r2SCAN+SOC predicts that In substituting for Ge (9-fold site) in NiCo2Ge2 (Pmma) (1 in 12) has a ΔE_sub of 0.8 eV. r2SCAN+SOC predicts that a neutral Zn vacancy (next to 4 Ir and 8 Zn) in Ir2CuZn5 (I4/mmm) (32-atom cell) has a density of states within about 0.4 eV of the Fermi energy of 0.320 states/eV per atom. DFT (PBEsol) predicts that a neutral Zn vacancy (site 5 of 6) in MgZn6O7 (R3m) (42-atom cell) (remark: doubtful: the moment doesn't fit the electron count, so bands are partly filled on this k-mesh) has a total spin moment per cell of 1.84 μB and a largest on-site spin moment of 0.323 μB. HSEsol predicts that ordered Ga₀.₇₅Al₀.₂₅As₀.₇₅Sb₀.₂₅(112̄0) (R3m) (d_slab = 8.2 Å) has an electron affinity of 3.9 eV. DFT (r2SCAN) predicts that indium on the mercury site (In_Hg) in AlHg₂AgSe₄ (I4̄2m) (substitution level 1/8) has a ΔE_sub of -0.3 eV. hybrid DFT (HSE06) gives the (11-20) surface of KBiSe2 (R3m) (8.4 Å film) a calculated minimum direct energy gap of 2.507 eV. Experiment gives bulk KBiSe2 (alloy, Fm-3m) a band gap of 0.84 eV (diffuse reflectance). DFT (r2SCAN) predicts that Fe₂RuCa₂BaO₉ (P3m1) has a crystal density of 5.431 g/cm³, a mean nearest-neighbour distance of 2.073 Å, a lattice constant a of 5.491 Å, a cell length c of 6.725 Å, an average distance between Ba and its 12 nearest neighbours of 2.779 Å and an average distance between Ca and its 12 nearest neighbours of 2.730 Å. DFT (r2SCAN) gives SnAgSc(112̄0) (P6̄m2) (d_slab = 7.0 Å) a specific surface energy of 1.1 J m⁻².